MgZnO2 [R3m] (+1.2% biaxial strain in the (0001) plane) was studied in DFT (PBEsol), where its static dielectric constant ε<sub>0</sub> equals 7.8. Within DFT (PBE), NaLuO2 [I41/amd] (+0.75% biaxial strain in the (001) plane) is found to have a static dielectric constant ε<sub>0</sub> of 21.9. Within DFT-LDA, beta-Zr<sub>2</sub>N<sub>2</sub>S ([1-100] axis strained uniaxially by -1.5%) is found to have a static dielectric constant ε<sub>0</sub> of 21.8. aluminium chloride [R-3c] was studied in DFT (PBE), where its static dielectric constant ε<sub>0</sub> equals 13.2. GaScN<sub>2</sub> [R-3m] was studied in r2SCAN meta-GGA, where its static dielectric constant ε<sub>0</sub> equals 44.2. wurtzite magnesium telluride [P6<sub>3</sub>mc] (under uniaxial strain of +2.4% in the [0001] direction, other dimensions fixed) was studied in DFT (PBE), where its static dielectric constant ε<sub>0</sub> equals 8.2. Measurements on unstrained MgTe (β, wurtzite, P63mc) find a static permittivity of 6.1. Within DFT (PBEsol), alpha-PbF2 [Pnma] (+3.6% biaxial strain in the (001) plane, other dimensions held) is found to have a static dielectric constant ε<sub>0</sub> of 51.3. Experimentally, unstrained PbF2 (phase not stated) has a static permittivity of 26.3 (298 K). Within DFT (PBE), rutile germania [P4<sub>2</sub>/mnm] ((001) biaxial strain, ε<sub>∥</sub> = -3%, ε<sub>⊥</sub> = 0) is found to have a static dielectric constant ε<sub>0</sub> of 12.9. When unstrained GeO2 (P42/mnm) is measured, the static permittivity is 14.5 (single crystal, in the basal plane, infrared reflectance).